We ran DFT-r2SCAN on orthorhombic Ni5Zr [Cmmm] and found that its E_form is -0.21 eV/atom. As measured, Ni5Zr (F-43m) has a formation enthalpy of -209.9 kJ/mol (powder, calorimetry).

We ran r²SCAN+D3(BJ) on monoclinic MgNaRbO2 [C2/c] (+3% biaxial strain in the (001) plane) and found that its computed E_g is 3.32 eV.

We ran DFT-r2SCAN on Ta4CO [C2/m] and found that its E_form is -0.88 eV/atom.

When hexagonal Al2GaN3 [P63mc] is calculated with DFT-PBEsol, the average volume per atom is 10.8 Å³ per atom.

We ran DFT-PBEsol on monoclinic ZnAg2SiS4 [Pc] and found that its average distance from S to its 4 nearest neighbors is 2.369 Å.

We ran DFT-PBEsol on rutile VO2 (+1.5% biaxial strain in the (110) plane, other dimensions held) and found that its magnetic moment is 0.33 μ_B/atom.

We ran DFT-r2SCAN on orthorhombic Zr3Ge3Ta2C2 [Fmmm] and found that its average volume per atom is 16.7 Å³ per atom.

We ran N12 on monoclinic Zn4SSeTe2 [Cm] and found that its average volume per atom is 24.4 Å³ per atom.